First-principles data

MoWS₂Te₂, 2D sheet
functional: r2SCAN meta-GGA
remark: doubtful
ionisation energy: 5.92 eV

niobium carbide, slab model of the (110) surface, film thickness ~13 Å
functional: GGA-PBE
mean density of states in a window of roughly ±0.2 eV centred on E_F: 0.448 states/eV per atom

hcp Co in P63/mmc, (0001) surface, 13.9 Å film
functional: GGA-PBE
remark: doubtful: it includes the strain energy of another functional's geometry
surface energy per unit area: 2.14 J m⁻²
experiment: Co (β (HCP), P63/mmc): mean surface energy = 2.1 J/m²

MgB₂TiO₆ in R3̄, #148, neutral magnesium antisite on the titanium site, 40-atom supercell, elemental reference states
functional: WC
remark: doubtful: it includes the strain energy of another functional's geometry
formation enthalpy: 5.97 eV

rock-salt PbSe in Fm-3m, (001) surface, 15.4 Å film
functional: WC
ionisation energy: 4.47 eV

AlB5N6 in P31m, neutral B vacancy (site 2 of 2), 36-atom cell
functional: r2SCAN meta-GGA
theoretical largest gap near E_F: 4.182 eV
theoretical energy gap between occupied and unoccupied states: 0.911 eV

tetragonal SiS2 in I-42d, (110) surface, 10.0 Å film
functional: GGA-PBEsol
ionisation energy: 6.75 eV

NaLi2Sc3N3Cl3 in Cm
functional: GGA-PBE
theoretical smallest direct gap: 3.566 eV

ZrHfCN(112̄0) slab in R3m, #160, 9.8 Å thick film
functional: GGA-PBE
mean density of states in a window of roughly ±0.2 eV centred on E_F: 0.392 states/eV per atom

Zn₂Mg₃O₅ in C2/m, #12
functional: PBE+D3(BJ)
average electron effective mass: 0.27 m_0

Sn₂AuNi(101̄0) slab in P3̄m1, #164, 10.8 Å thick film
functional: RPBE
work function Φ: 4.20 eV

SbNbS₄ in P2/m, #10, 2D sheet, 3 monolayers
functional: PBE+D3(BJ)
work function Φ: 5.58 eV

ZnMgO₂ in Cm, #8
functional: GGA-PBEsol
average volume per atom: 11.8 Å³/atom

orthorhombic platinum silicide in Pnma, #62, gallium dopant on a silicon site, 1/16 substitution
functional: GGA-PBEsol
mean density of states in a window of roughly ±0.4 eV centred on E_F: 0.242 states/eV per atom

iridium
functional: r2SCAN meta-GGA
average volume per atom: 14.2 Å³/atom
experiment: volume = 14.15 Å³/atom (diffraction)

B20 cobalt monosilicide(001) slab, 11.1 Å thick film
functional: GGA-PBE
work function Φ: 4.51 eV
experiment: CoSi (P213): work function = 4.87 eV (polycrystal)

W₄S₃O₅, 2D sheet
functional: GGA-PBEsol
remark: doubtful
ionisation energy: 5.25 eV

HgCd₃MgTe₅(100) slab in Imm2, #44, 7.0 Å thick film
functional: GGA-PBE
surface energy per unit area: 0.23 J m⁻²

FeCoSi2 in P21
functional: HSE03
net magnetization: 0.25 μB per atom

KFe2As2 in I4/mmm, (101) surface, 3.6 Å film
functional: PW91
work function Φ: 4.27 eV

BiSbAs₂O₁₀ in P1̄, #2
functional: GGA-PBE
unit-cell parameter a: 5.534 angstrom
b lattice parameter: 5.751 angstrom
unit-cell parameter c: 7.379 angstrom
density ρ: 5.147 g/cm^3
mean nearest-neighbour distance: 1.800 angstrom
mean bond length at the As site for 4-fold coordination: 1.727 angstrom

InGaS2 in R3m, sheet, 1 layer
functional: r2SCAN+D4
remark: doubtful
electron affinity χ: 4.36 eV

BiBaO₂Cl in Cmcm, #63
functional: GGA-PBEsol
average volume per atom: 21.3 Å³/atom

CdGeN2 in P3m1, (11-20) surface, 6.6 Å film
functional: PW91
electron affinity χ: 4.81 eV

Sc4InN5 in C2/m, (100) surface, 4.6 Å film
functional: GGA-PBE
remark: doubtful: it includes the strain energy of another functional's geometry
surface energy per unit area: 3.35 J m⁻²

InTe in P-6m2, sheet, 2 layers
functional: DFT-LDA
remark: doubtful
ionisation energy: 5.20 eV

Al₂Ga₃InP₆ in R3, #146, neutral aluminum-site vacancy (site 1 of 2), 24-atom supercell, elemental reference states
functional: WC
remark: doubtful: it includes the strain energy of another functional's geometry
formation enthalpy: 4.60 eV

MoPBr in P6₃mc, #186, 2D sheet, 3 monolayers
functional: HSE03
remark: doubtful: the step to a band edge, which was taken from another method's bands, may not hold here
work function Φ: 6.16 eV

WC-type niobium nitride(112̄0) slab, 5.9 Å thick film
functional: GGA-PBEsol
work function Φ: 4.07 eV
experiment: NbN (phase not stated): work function = 3.92 eV

zirconium silicon sulfide in Cmme, #67, neutral silicon antisite on the sulfur site, (110) biaxial strain ε = +1.6%, 24-atom cell, relative to the pure elements
functional: DFT-LDA
remark: doubtful: it includes the strain energy of another functional's geometry
formation enthalpy: 3.18 eV

Al₂Ba₃Si₂, slab model of the (010) surface, thickness ≈ 10 Å, Ca substituted for the outermost Ba
functional: r2SCAN meta-GGA
mean density of states in a window of roughly ±0.2 eV centred on E_F: 0.589 states/eV per atom

digallium pentatelluride(100) slab in I4/m, #87, 3.9 Å thick film
functional: r2SCAN+D3(BJ)
theoretical VBM–CBM gap: 0.00 eV
experiment: Ga2Te5 (I4/m): smallest direct gap = 1.36 eV (film, optical absorption corrected for scattering)